Computed values

Crystal; Symmetry; Case; Theory; Remark; Result; lab value
MgPb₃Sn₂Te₆; C2/m; -; PET-OMAD-S (machine-learned potential); -; formation energy -0.41 eV/atom; -
Nb₂Pd₃; Immm; -1.5% [010] uniaxial strain; HSEsol+SOC; -; calculated band gap 0.00 eV; -
ordered SrMgSi₀.₅Ge₀.₅; P4mm; ε = -2.25% along [110], all other strain components zero; PBEsol; -; lowest optical phonon at the zone centre (negative if imaginary) 95.49 cm⁻¹; -
Pd₃TeS₃Se₂; P3m1; -; rVV10; -; bulk modulus 64 GPa; -
Ni₃Sb; Pm3̄m; -; PET-OMat-S (machine-learned potential); -; volume 12.9 Å³/atom; Ni3Sb (Pmmn): volume = 13.02 Å³/atom (diffraction)
AuInSe₂; R3̄m; -; PET-OMat-S (machine-learned potential); -; "shear modulus (Hill average) 9.58 GPa; Young's modulus (Hill average) 26.79 GPa; elastic constant C11 49.95 GPa; elastic constant C12 24.34 GPa; elastic constant C13 36.41 GPa; elastic constant C33 166.4 GPa"; -
FeMn₃Al₂; P4/mmm; -; BLYP; -; net magnetic moment 1.55 μB/atom; -
KScTeSe; P1; -; TM; -; formation energy -1.48 eV/atom; -
Sc2HfCu; P4/mmm; +1% uniaxial strain along [001], other dimensions held; LAK; -; "density of states within about 0.2 eV of the Fermi level 0.993 states/eV per atom; mean Fermi velocity 2.882 10⁵ m/s"; -
Ca₃SiO; Imma; under biaxial strain of -1% in the (001) plane; HSE06; -; calculated band gap 0.53 eV; unstrained Ca3SiO (Imma): band gap = 0.87 eV (powder, diffuse reflectance)
VN₂S₆; R3; under biaxial strain of +1.5% in the (0001) plane; vdW-DF-cx; -; density of states within about 0.2 eV of the Fermi level 0.394 states/eV per atom; -
HfV₂Rh₉; P3̄m1; under biaxial strain of +0.8% in the (0001) plane; MACE-MPA-0 (machine-learned potential); -; volume 14.6 Å³/atom; -
Al₃GaSiO₈; Cm; -; LDA; doubtful: it includes the strain energy of another functional's geometry; energy of mixing from Al4SiO8 and Ga4SiO8 in the C2/m structure 12.91 meV/atom; -
Na₂TaBiO₆; R3; +1.6% biaxial strain in (101̄0), no Poisson relaxation; r²SCAN; -; "lowest optical phonon at the zone centre (negative if imaginary) 71.14 cm⁻¹; mean electronic relative permittivity 5.327; long-wavelength refractive index (mean over directions) 2.308"; -
ScNbGe; P4/nmm; -; PBEsol; -; volume 18.5 Å³/atom; -
ordered Cd₀.₈₇₅Zn₀.₁₂₅Se; P3m1; -; Stillinger-Weber (force field); -; "shear modulus (Hill average) 30.63 GPa; Young's modulus (Hill average) 77.54 GPa; elastic constant C11 101.0 GPa; elastic constant C12 36.22 GPa; elastic constant C13 30.83 GPa; elastic constant C33 98.81 GPa"; -